HfWCSi (R3m) by DFT-PBEsol => volume per atom 14.0 Å3/atom
sodium cadmium phosphide (NaCd4P3) (R-3m) by DFT-PBEsol => volume per atom 22.1 Å3/atom
BeY3PS4 (P-43m) by DFT (LDA) => hole effective mass (harmonic mean over directions) 1.023 m_e
Cd6S5Se (P3m1), +1.6% isotropic strain within the (10-10) plane by MACE-MPA-0 (machine-learned potential) => volume per atom 27.3 Å3/atom
indium aluminum gallium sulfide (In4AlGaS6), nanosheet by HSE06@PBE => calculated lowest direct bandgap 3.108 eV
SnGeS2 (R-3m) by MACE-MPA-0 (machine-learned potential) => lowest Γ-point phonon frequency excluding acoustic modes (imaginary reported as negative) -55.97 1/cm
Ni-Cu compound Ni3Cu4 (I4/mmm), at 16 gigapascals by DFT-PBEsol => density of electronic states g(E) within roughly 0.2 eV on either side of the Fermi level 0.843 states/eV per atom, DOS spin polarization near EF -37.90 %, largest on-site spin moment 0.354 Bohr magnetons
tin hafnium oxide (SnHfO3) (R-3), -4.5% isotropic strain within the (0001) plane by rev-vdW-DF2 => volume per atom 16.5 Å3/atom
tantalum molybdenum zinc germanide (Ta3Mo3ZnGe) (R3), uniaxial [0001] strain of +1.6% by DFT-PBE => avg. transverse strain εT -0.527 %
ZrNbCSi (R3m), on the lattice of TiNbCSi by DFT-PBEsol => density of electronic states g(E) within roughly 0.2 eV on either side of the Fermi level 0.585 states/eV per atom, mean Fermi speed 4.243 10⁵ m/s
lithium bismuth oxide (LiBiO3) (R-3c), at 4 gigapascals by DFT-PBE => calculated electronic band gap 0.78 eV; vs experiment: LiBiO3 (Pccn) at ambient pressure: optical gap = 1.7 eV (diffuse reflectance)
Janus SnSSe (P3m1) by DFT-HSE06 => calculated lowest direct bandgap 2.054 eV
Si5C3Ge2 (I-4m2), -3% biaxial strain in the (001) plane by DFT-r2SCAN => unit-cell parameter a 3.259 Å, length of lattice vector c 25.36 Å, mass density 3.966 g/cm^3, mean NN distance 2.000 Å, shortest Ge nearest-neighbour distance 2.304 Å, longest center-to-vertex distance in the Ge coordination polyhedron 2.308 Å
Al5P2As3 (Cm) by PET-OMat-S (machine-learned potential) => lowest Γ-point phonon frequency excluding acoustic modes (imaginary reported as negative) 83.50 1/cm
PtTi2 (Immm) by DFT-PBE => volume per atom 16.8 Å3/atom
AlB5N6 (P-6m2) by PBE+D3(BJ) => ΔHf -0.73 eV/atom
Au2MgSiS4 (I-42m), at 4 gigapascals by DFT-r2SCAN => electron effective mass 0.19 m_e
lead zirconium iron oxide (Pb2ZrFeO6) (Fm-3m) by DFT-r2SCAN => net spin moment 0.20 μ_B/atom
Pb2HfZrO6 (I4mm), at 5 GPa by MACE-MPA-0 (machine-learned potential) => volume per atom 14.4 Å3/atom
gallium aluminum phosphide (GaAl5P6) (Cm) by DFT-PBE => unit-cell parameter a 14.43 Å, lattice parameter b 3.887 Å, length of lattice vector c 9.274 Å, mass density 2.589 g/cm^3, mean NN distance 2.381 Å, angle β between the conventional lattice vectors a and c 105.7 deg
Rh-Cu compound RhCu (R-3m), at 12 gigapascals by DFT (LDA) => density of electronic states g(E) within roughly 0.2 eV on either side of the Fermi level 1.149 states/eV per atom, mean Fermi speed 3.888 10⁵ m/s, H − H(Cmmm) -108.1 meV per atom
Ge3Sb4 (P63/m) by DFT-PBE => volume per atom 34.5 Å3/atom
barium strontium lead oxide (BaSrPb2O6) (P4/mmm) by DFT-PBE (remark: doubtful) => density of electronic states g(E) within roughly 0.2 eV on either side of the Fermi level 0.170 states/eV per atom
GaAlO3 (Cm), -1.6% biaxial strain in the (100) plane by DFT-PBEsol => electron effective mass 0.32 m_e
C15 ZrFe2 (Fd-3m) by DFT-PBEsol => volume per atom 13.9 Å3/atom; vs experiment: volume = 14.83 Å³/atom (diffraction)
SnSiGe2 (P-4m2) by DFT-HSE06 (remark: doubtful: the step to a band edge, which was taken from another method's bands, may not hold here) => calculated electronic band gap 0.72 eV
CaCu5-type YCo5 by WC => density of electronic states g(E) within roughly 0.2 eV on either side of the Fermi level 1.528 states/eV per atom, DOS spin polarization near EF -76.61 %, largest on-site spin moment 1.449 Bohr magnetons; vs experiment: ordered moment = 1.72 μB (CaCu5 type, for Co, 3g site, neutron diffraction)
cubic CdS (F-43m) by PBE+D3 => volume per atom 25.1 Å3/atom; vs experiment: volume = 24.81 Å³/atom (diffraction)
Ni3Sn4 (C2/m), at 3 GPa by DFT-PBE => longest center-to-vertex distance in the Ni coordination polyhedron 2.749 Å, change in cell volume -2.823 %
LuTlAsCl, nanosheet by PBE+D3(BJ) => mean 2D Young's modulus 51.30 N/m
W-Mo compound W7Mo (C2/m), +1% isotropic strain within the (001) plane by EAM (force field) => volume per atom 16.1 Å3/atom
Co-Pt-Ni compound Co2PtNi (Cmmm) by DFT-PBE => mass density 12.54 g/cm^3, mean NN distance 2.557 Å, unit-cell parameter a 5.115 Å, lattice parameter b 7.368 Å, length of lattice vector c 2.612 Å, average of the 12 shortest interatomic distances from the Ni site 2.592 Å